(11-20) wurtzite GaP surface, slab thickness = 7.8 Å / PBEsol / VBM depth below vacuum: 5.59 eV [experiment: GaP (F-43m): ionisation energy = 6.01 eV]
NaAlGe (#129) / optB86b-vdW (remark: doubtful: it includes the strain energy of another functional's geometry) / E_f: -0.22 eV per atom
Li2PbGeS4 (#121), V_Pb^0, simulation box of 32 atoms / r2SCAN (remark: doubtful: the moment doesn't fit the electron count, so bands are partly filled on this k-mesh) / net spin magnetization integrated over the cell: 0.740 Bohr magnetons / maximum local spin moment: 0.042 Bohr magnetons
C15 CaNi2 (#227), Mn_Ni, 6.25% Mn doping / PBEsol / unit-cell edge length a: 7.105 Å / mean distance between the dopant and its 6 nearest neighbours: 2.482 Å / change in average atomic volume: 1.361 %
C49 ZrSi2 / PBE / density of states within about 0.2 eV of the Fermi energy: 0.222 states/eV per atom
cementite (Fe3C) (#62), (100) surface plane, slab thickness = 7.5 Å / PBE / surface energy γ: 2.99 J/m²
4H-Ge (P63/mmc), In substituting for Ge (site 1 of 2), 1 in 32 / PBEsol / theoretical highest occupied to lowest unoccupied eigenvalue gap: 0.000 eV
(0001) beta-Si3N4 surface (#176), slab thickness = 4.4 Å / PBE+D3 / theoretical Eg^dir: 1.312 eV [experiment: bulk Si3N4 (cubic spinel, Fd-3m): band gap = 4.8 eV (powder, soft X-ray absorption and emission spectroscopy)]